## AuVO2 (gold vanadium oxide) (R-3m)
PET-OMAD-S (machine-learned potential) results
remark: without LO-TO splitting
ω_max(Γ): 644 cm^-1

## MnVS4 (manganese vanadium sulfide) (Cmmm)
MACE-MPA-0 (machine-learned potential) results
remark: without LO-TO splitting
ω_max(Γ): 350 cm^-1

## GaAl3As4 (Amm2), -1.5% uniaxial strain along [100]
r2SCAN+D3(BJ)-ATM results
remark: without LO-TO splitting
ω_max(Γ): 396 cm^-1

## Y2Mg3Ag5 (Amm2)
PET-MAD-S 1.6 (machine-learned potential) results
remark: without LO-TO splitting
ω_max(Γ): 298 cm^-1

## Mg2Si (magnesium silicide) (Fm-3m)
MS2 results
remark: without LO-TO splitting
ω_max(Γ): 285 cm^-1
measured: highest zone-centre phonon 266.9 cm⁻¹ (300 K, infrared-active TO mode)

## zinc-blende AlAs (F-43m), -1% biaxial strain in the (001) plane
CHGNet 0.3.0 (machine-learned potential) results
remark: without LO-TO splitting
ω_max(Γ): 187 cm^-1
measured: unstrained AlAs (zinc blende, F-43m): highest zone-centre phonon 363 cm⁻¹ (Raman)

## Al4In2PAs5 (P3m1)
PET-OMat-S (machine-learned potential) results
remark: without LO-TO splitting
ω_max(Γ): 356 cm^-1

## LiInS2 (lithium indium sulfide) (P3m1)
DFT-LDA results
remark: without LO-TO splitting
ω_max(Γ): 452 cm^-1
measured: LiInS2 (Pna21): highest zone-centre phonon 400.4 cm⁻¹ (single crystal, polarized infrared reflectivity fit)

## BaFe2SnO6 (barium iron tin oxide) (R32)
PET-OMat-S (machine-learned potential) results
remark: without LO-TO splitting
ω_max(Γ): 693 cm^-1

## B3NPAs (P3m1)
DFT (PBEsol) results
remark: without LO-TO splitting
ω_max(Γ): 980 cm^-1

## GaAs (P63mc), on the lattice of InAs
DFT (PBEsol) results
remark: without LO-TO splitting
ω_max(Γ): 206 cm^-1
measured: unstrained GaAs (F-43m): highest zone-centre phonon 269.1 cm⁻¹ (polycrystal, 295 K, micro-Raman)

## ScInN2 (scandium indium nitride) (R-3m), ε_[0001] = -2.25%, uniaxial
DFT (PBEsol) results
remark: without LO-TO splitting
ω_max(Γ): 589 cm^-1